In the lab, Fe3Sn (P63/mmc) shows a net moment of 1.7 μB/atom (at 2 K, by SQUID magnetometry, on a single crystal). Calculations on Fe3Sn (P63/mmc) (+1% uniaxial strain along [1-100]) with PBEsol+SOC yield a magnetic moment per atom of 1.6 Bohr magnetons per atom. With PBEsol+U, we obtain for LuMoO4 (I41/amd) a magnetic moment per atom of 0.2 Bohr magnetons per atom. Calculations on TiCoCuNi (F-43m) (on the lattice of TiCoCuAl) with PBEsol yield a magnetic moment per atom of 0.1 Bohr magnetons per atom. With BEEF-vdW, we obtain for Nb4Mo2Co7 (R3m) a magnetic moment per atom of 0.1 Bohr magnetons per atom. With PBEsol, we obtain for CoCu3Ni3 (Imm2) a magnetic moment per atom of 0.4 Bohr magnetons per atom. With PBEsol, we obtain for ReNiSn (P-43m) (pressurized to 5 GPa) a magnetic moment per atom of 0.0 Bohr magnetons per atom. With r²SCAN+SOC, we obtain for TiCu2Al (P4/mmm) a magnetic moment per atom of 0.2 Bohr magnetons per atom. With HSE06, we obtain for Cr2PdTe6 (P-31m) (+1% uniaxial strain along [11-20]) a magnetic moment per atom of 0.6 Bohr magnetons per atom. With PBEsol, we obtain for PuNi5 (P6/mmm) (biaxially strained by +1% in the (0001) plane) (remark: doubtful) a magnetic moment per atom of 0.5 Bohr magnetons per atom. With HSE06, we obtain for WCo7 (Fm-3m) (+2% equibiaxial strain in (001), other strain components zero) a magnetic moment per atom of 1.6 Bohr magnetons per atom. With MS0, we obtain for CrCl2 (P21) a magnetic moment per atom of 0.0 Bohr magnetons per atom. With r²SCAN, we obtain for Fe4CoPd2Ni (I4/mmm) (biaxially strained by +2.4% in the (001) plane) a magnetic moment per atom of 1.9 Bohr magnetons per atom. Calculations on GdNiO2 (R-3m) with PBEsol+SOC yield a magnetic moment per atom of 1.5 Bohr magnetons per atom. With PBEsol+SOC, we obtain for Fe7Ni2 (P-3m1) (biaxially strained by +3.6% in the (0001) plane) a magnetic moment per atom of 2.2 Bohr magnetons per atom. Calculations on Sc2MnTeO8 (Cmmm) (FM ordering) with TASK yield a magnetic moment per atom of 0.2 Bohr magnetons per atom. With PBEsol, we obtain for MnFe3C4 (Pmm2) (on the lattice of MnFe3B4) (remark: doubtful: a control may not isolate what it is meant to, or may not be quite as described) a magnetic moment per atom of 0.3 Bohr magnetons per atom. Calculations on V2S3Se (P3m1) with r²SCAN+rVV10 yield a magnetic moment per atom of 0.3 Bohr magnetons per atom. With PBEsol, we obtain for ZrCrAl6 (P4/mmm) a magnetic moment per atom of 0.2 Bohr magnetons per atom. With r²SCAN+D3(BJ), we obtain for VTiMoS6 (P3m1) a magnetic moment per atom of 0.1 Bohr magnetons per atom. Calculations on Heusler InMnAu2 with LDA yield a magnetic moment per atom of 1.0 Bohr magnetons per atom. With r²SCAN, we obtain for CoAg (R-3m) (biaxially strained by +1.6% in the (0001) plane) a magnetic moment per atom of 0.9 Bohr magnetons per atom. Calculations on Co3Rh5 (P4/mmm) with PBEsol yield a magnetic moment per atom of 0.6 Bohr magnetons per atom. With PBEsol, we obtain for CoNiCu6 (P4/mmm) (same cell size and shape as NiPtCu6) a magnetic moment per atom of 0.2 Bohr magnetons per atom. Calculations on CuAl2GeO6 (P-3m1) with r²SCAN+D3(BJ) yield a magnetic moment per atom of 0.1 Bohr magnetons per atom. With vdW-DF-cx, we obtain for SrCoCuGe2 (I-4m2) (same cell size and shape as SrPdCuGe2) a magnetic moment per atom of 0.2 Bohr magnetons per atom. With PBEsol, we obtain for TiVPt14 (Imm2) a magnetic moment per atom of 0.0 Bohr magnetons per atom. Calculations on MgPbMn2Te4 (R3m) (same cell size and shape as MgHgMn2Te4) with r²SCAN yield a magnetic moment per atom of 1.2 Bohr magnetons per atom. Calculations on VSn4Te10 (P-3m1) (uniaxially strained by -2% along [11-20]) with HISS yield a magnetic moment per atom of 0.1 Bohr magnetons per atom. In experiments on Co2FeSi (Fm-3m), the saturation moment per atom is 1.5 μB (Heusler L2_1, low temperature magnetometry). Calculations on L21 Co2FeSi with r²SCAN yield a magnetic moment per atom of 1.5 Bohr magnetons per atom. Calculations on Pb2FeMoO6 (I4/m) with mBEEF yield a magnetic moment per atom of 0.4 Bohr magnetons per atom. With HSE06, we obtain for MgY5Mn3Ni3 (Imm2) (same cell size and shape as MgSc5Mn3Ni3) a magnetic moment per atom of 1.2 Bohr magnetons per atom. With BLYP, we obtain for Mn5Ni (P63/mmc) a magnetic moment per atom of 0.7 Bohr magnetons per atom.